Calculated properties

Task: estimate the LDA+U result for LiMnO2 (space group P-1).
Answer: largest atomic spin magnetic moment 3.448 μ_B
In the lab, LiMnO2 (Pmmn) shows an ordered moment of 3.69 μB (for Mn, 11 K, neutron powder diffraction).

Task: estimate the GGA-PBE result for TaFe6In6 (space group P6/mmm).
Answer: largest atomic spin magnetic moment 2.330 μ_B